Computed values

Bi3SbSe3Te3 [R3m]; PBE+D3(BJ) (remark: without LO-TO splitting); ω_max(Γ) 175 1/cm
In2BiSbTe6 [R3m], -2% biaxial strain parallel to (001); PBE+D3(BJ); strain-induced change in total energy 5.028 meV per atom; average of the two in-plane principal stresses (tension taken as positive) -1.308 GPa
NbTaC2 [P4/mmm]; WC; lowest ω_opt(Γ) (< 0 if imaginary) 183.3 1/cm
Al2CaSrO6 [P4/mmm]; PBE; formation enthalpy -2.59 eV per atom
SnFeCu2S4 [Fmm2], under uniaxial strain of +1.5% in the [100] direction; MACE-MPA-0 (machine-learned potential); V/N 20.2 A^3/atom; vs expt.: unstrained SnFeCu2S4 (P-42m): volume 19.84 Å³/atom (diffraction)
V2Ta Laves phase [Fd-3m], +3.6% biaxial strain parallel to (001); PET-OMAD-S (machine-learned potential) (remark: without LO-TO splitting); ω_max(Γ) 363 1/cm
Na2HCl [P4/mbm]; PBE; formation enthalpy -0.86 eV per atom
cubic double perovskite MoCaBa2O6; PBE; electron effective mass m* 0.88 m0
Al3P2As [P3m1]; GW (G0W0@LDA); calculated direct gap Eg,dir 2.993 eV
Os2ThB2 [Fddd], +1.5% (010) biaxial strain, out-of-plane dimension fixed; PBEsol; lowest ω_opt(Γ) (< 0 if imaginary) 58.44 1/cm
Al2GaInO6 [R3], -3% biaxial strain parallel to (10-10); PBE; strain-induced change in total energy 20.97 meV per atom; average of the two in-plane principal stresses (tension taken as positive) -11.06 GPa
Ge2Sc2Te5 [P-3m1], +1% biaxial strain parallel to (0001); LDA; calculated direct gap Eg,dir 0.658 eV
PbSi4C5 [R3m]; PBEsol+D3; V/N 11.8 A^3/atom
PbAu2P2 [Cmcm]; r2SCAN (remark: without LO-TO splitting); ω_max(Γ) 519 1/cm
GaSc3Y2N6 [P3m1]; PBEsol; calculated direct gap Eg,dir 1.008 eV
TaZr2C [P63/mmc]; PET-OMat-S (machine-learned potential) (remark: without LO-TO splitting); ω_max(Γ) 540 1/cm